At the GGA-PBEsol level, FePdSi₄ [R3̄m] (remark: without LO-TO splitting) shows a highest-frequency Γ mode without LO–TO splitting of 400 cm-1.
At the r2SCAN+rVV10 level, a nanosheet of In₄SSe₃ [Cm] (2 monolayers) (remark: doubtful) shows an EA of 4.5 eV.
At the r²SCAN level, a BCoRe(1 0 0) slab [Pnma] (5.6 Å thick film) shows a DOS within ~0.2 eV of EF of 0.700 states/eV per atom.
At the GGA-PBE level, an orthorhombic Ni₂Si(0 1 0) slab (7.4 Å thick film) shows a DOS within ~0.2 eV of EF of 0.570 states/eV per atom.
According to PBE+D3(BJ), FeNbSe₄ [Cm] has a ΔEf of -0.6 eV/atom.
According to GGA-PBE, an Au₃In(1 0 0) slab [Pmmn] (9.6 Å thick film) has a work function φ of 4.8 eV.
According to LDA, a CrGeTe₂(1 0 0) slab [Pnnm] (10.2 Å thick film) has a DOS within ~0.2 eV of EF of 0.316 states/eV per atom, a spin polarization near EF of 97.30 % and a maximum local spin moment of 3.833 Bohr magnetons.
According to GGA-PBEsol, a GeN₄Si₂(0 1 0) slab [P2₁/m] (5.9 Å thick film) has an EA of 4.6 eV.
According to PET-MAD-S 1.6 (machine-learned potential), wurtzite AsIn [P6₃mc] has an atomic volume of 28 A^3/atom. Measurements on AsIn (F-43m) find a volume of 27.79 Å³/atom (diffraction).
At the GGA-PBEsol level, a Br(Se) center (site 1 of 2) in SeTeZn₂ [P2] (substituted fraction x = 1/6) shows a lattice parameter a of 7.068 angstrom, a unit-cell edge length b of 4.121 angstrom, a c of 9.528 angstrom, an average distance from the impurity site to the 4 nearest atoms of 2.990 angstrom and an atomic volume change ΔΩ/Ω0 of 2.482 %.
According to GGA-PBE, a BaF₄Sr(112̄0) slab [R3̄m] (8.6 Å thick film) has a surface energy σ of 0.4 J/m².
At the RPBE level, a (112̄0) thin film of NV (approx. thickness 8 Å, Ti instead of the outermost V) shows a magnetization M of 0.1 Bohr magnetons per atom.
At the r²SCAN level, CuGe₂PdSi₂ [R3m] shows a DOS within ~0.4 eV of EF of 0.301 states/eV per atom.
At the GGA-PBEsol level, the (010) surface of Sn4GeS3Te2 [R3m] (6.2 Å film) shows a theoretical energy band gap of 0.4 eV.
At the GGA-PBEsol level, a neutral Hf vacancy in KLiHfN2 [Pmm2] (30-atom cell) shows a total spin moment per cell of 4 Bohr magnetons and a maximum local spin moment of 0.434 Bohr magnetons.
According to PBE+D3(BJ), a nanosheet of In₂Te₅ [Cmc2₁] (1-layer) has an EA of 3.9 eV.